Calculated properties

At the HSE06 hybrid DFT level, a (100)-oriented surface of tetragonal BaSrMg2Bi4 (I4mm) (11.6 Å film) shows a theoretical energy band gap of 0.00 eV.
According to DFT (PBEsol), orthorhombic Ni4TiSi3 (Cmm2) has a volume of 11.6 Å^3/atom.
At the r2SCAN meta-GGA level, P substituting for Si (site 2 of 2) in AuSiAs (P1) (1 in 12) shows a unit cell dimension a of 4.806 Å, a unit-cell parameter b of 4.836 Å, a c-axis length of 6.237 Å, an average nearest-neighbor distance at the 4-coordinate dopant site of 2.376 Å and a relative change in mean atomic volume of -0.214 %.
According to DFT-LDA, a (001)-oriented surface of orthorhombic Au6Ag5Cu (Immm) (6.1 Å film) (remark: doubtful: it includes the strain energy of another functional's geometry) has a surface energy of 1.58 J/m2.
At the DFT-LDA level, a (100)-oriented surface of tetragonal BaPdCuSb2 (P4/nmm) (7.0 Å film) shows a DOS near EF (about ±0.2 eV) of 0.769 states/eV per atom.
According to rev-vdW-DF2, orthorhombic NbMoSe3Te (Imm2) has a volume of 22.4 Å^3/atom.
At the r2SCAN+D4 level, a Br-on-Po substitution (Br(Po)) in tetragonal HgAl2Po4 (I-4) (1 in 20) shows a theoretical largest spacing between adjacent energy levels near the Fermi level of 0.652 eV and a theoretical highest occupied to lowest unoccupied eigenvalue gap of 0.000 eV.
At the r2SCAN meta-GGA level, a vanadium-on-Cr substitution (next to 5 Cr and 7 Ga) in monoclinic Cr3Ga4 (C2/m) (1 in 18) shows a DOS near EF (about ±0.4 eV) of 0.636 states/eV per atom.
According to HSE06 hybrid DFT, monoclinic NiBF5 (C2/c) has a total magnetic moment per cell of 8 μ_B and a maximum local spin moment of 1.800 μ_B.
At the AM05 level, a Rh-on-Ca substitution (Rh(Ca)) in monoclinic CaAl2O4 (monocalcium aluminate) (P21/m) (1 in 4) (remark: doubtful: it includes the strain energy of another functional's geometry) shows a substitution energy E_sub of 8.21 eV.
According to rVV10, monoclinic CaMnCl4 (P2/m) has a bulk modulus B of 22 GPa.
According to DD-PBE0, a Be-on-Ge substitution (Be(Ge)) in cristobalite-type germanium dioxide (P41212) (1 in 8) (remark: doubtful) has a theoretical largest spacing between adjacent energy levels near the Fermi level of 2.922 eV. Experiment gives undoped GeO2 (rutile, P42/mnm) a band gap of 4.68 eV (10 K, optical absorption).
At the HSE06 hybrid DFT level, a (11-20)-oriented surface of rhombohedral ordered Ga0.5Al0.5P (R-3m) (9.6 Å film) shows an EA of 4.09 eV.
According to r2SCAN+D3(BJ), AgGaP2S6 (C2) has a theoretical energy band gap of 1.33 eV.
At the r2SCAN+D4 level, Cu substituting for Cd in Mg2CdZnTe4 (Amm2) (1 in 4) shows a total magnetic moment per cell of 0.901 μ_B and a maximum local spin moment of 0.225 μ_B.
According to r2SCAN meta-GGA, Cu3AgCd2Si2S4Te4 (C2) has an average electron effective mass of 0.18 m_e.